Computed values

Compound & Space group & System & Functional & Remark & Result & measured \\
\hline
ordered In0.5Ga0.5AlO3 & R3, No. 146 & uniaxial strain ε = +3% along [11-20] & SevenNet-0+D3(BJ) (machine-learned potential) & - & ΔE vs. the undeformed cell 7.275 meV atom⁻¹; stress along the uniaxial loading direction (positive for tension) 7.967 GPa & - \\
ordered Cs$_{0.5}$Rb$_{0.5}$Cl & P4/mmm & - & PET-MAD-S 1.6 (machine-learned potential) & - & bulk modulus B$_0$ 18 GPa & - \\
InAl$_3$P$_2$As$_2$ & Pmm2 & - & HSE06@PBE & - & calculated direct gap E$_g$,dir 2.018 eV & - \\
KY$_2$CuS$_4$ & Cmcm & +1% biaxial strain in the (001) plane, other dimensions held & DFT-HSE06 & - & calculated E$_g$ 1.9 eV & - \\
HfO6RuSr2 & #123 & - & SevenNet-0 (machine-learned potential) & - & frequency of the lowest Γ-point optical mode (negative values denote imaginary frequencies) 51.74 cm^-1 & - \\
La$_3$AgSiS$_7$ & P6$_3$ & -0.75% uniaxial strain along [0001] & DFT-r2SCAN & - & volume 23 Å³ per atom & unstrained La3AgSiS7 (P63): volume = 22.67 Å³/atom (293 K, diffraction) \\
CoAg$_3$ & P-6m2 & - & EAM (force field) & - & volume 16 Å³ per atom & - \\
Cd4Mn2Se3Te3 & Pm & - & PET-OMat-S+D3(BJ) (machine-learned potential) & - & volume 30 Å³ per atom & - \\
RbLaHf2O6 & P4/mmm & - & SevenNet-l3i5 (machine-learned potential) & - & bulk modulus B$_0$ 164 GPa & - \\
Sc5Sn3 & P63/mcm & - & DFT-PBE & - & DOS near E$_F$ (about ±0.4 eV) 0.778 states/eV per atom & - \\
cubic perovskite lanthanum aluminium oxide & - & -1.5% biaxial strain in the (001) plane & PBE+D3 & - & calculated direct gap E$_g$,dir 3.439 eV & unstrained LaAlO3 (R-3c): band gap = 5.6 eV (single crystal, optical measurement) \\
Ce$_2$GaSb$_4$As & I4mm & - & DFT-PBEsol & - & ΔH$_f$ -0.6 eV atom⁻¹ & - \\
BiPd & Cmc21 & - & DFT-PBE & - & volume 22 Å³ per atom & volume = 20.90 Å³/atom (diffraction) \\
TaVO$_5$ & Pm & - & DFT-PBEsol & - & average V-site bond length (6 nearest neighbors) 1.904 Å & - \\
SrAl$_2$ZrO$_6$ & P4/mmm & - & SevenNet-0 (machine-learned potential) & - & ΔH$_f$ -2.9 eV atom⁻¹ & - \\
MgZnAs$_2$O$_7$ & C2/m & C2 order with 67% unlike pairs & DFT-PBEsol & doubtful: the cells may differ in a second way, such as a distortion that only some of them made, so their differences needn't come from the stated change & theoretical density 4.500 g cm⁻³; average nearest-neighbor distance 1.765 Å & - \\
CsFe$_2$P$_6$O$_{18}$ & Cm & - & PBE+U & - & volume 16 Å³ per atom & - \\
WZrN$_2$ & Pmma & - & PET-OMat-S (machine-learned potential) & - & bulk modulus B$_0$ 284 GPa & - \\
anhydrous cadmium sulfate & Cmcm & - & MACE-MPA-0 (machine-learned potential) & - & volume 14 Å³ per atom & CdSO4 (Pmn21): volume = 12.12 Å³/atom (diffraction) \\
Y$_3$ReO$_8$ & Cmcm & - & PBEsol0 & - & calculated direct gap E$_g$,dir 3.533 eV & - \\
HgZnSeTe & R3m & - & SevenNet-l3i5+D3(BJ) (machine-learned potential) & - & volume 29 Å³ per atom & - \\
GeBi$_2$S$_2$Te$_2$ & - & 2D slab, +0.8% uniaxial strain in its plane, at right angles to a shortest lattice vector & DFT-HSE06 & - & calculated E$_g$ 1.2 eV & - \\
Mg$_2$Zn$_2$SSe$_3$ & Pm & - & SevenNet-l3i5 (machine-learned potential) & - & volume 24 Å³ per atom & - \\
Ti$_2$Nb$_3$ZrN$_6$ & P3m1 & - & rev-vdW-DF2 & doubtful: it includes the strain energy of another functional's geometry & ΔH$_f$ -1.6 eV atom⁻¹ & - \\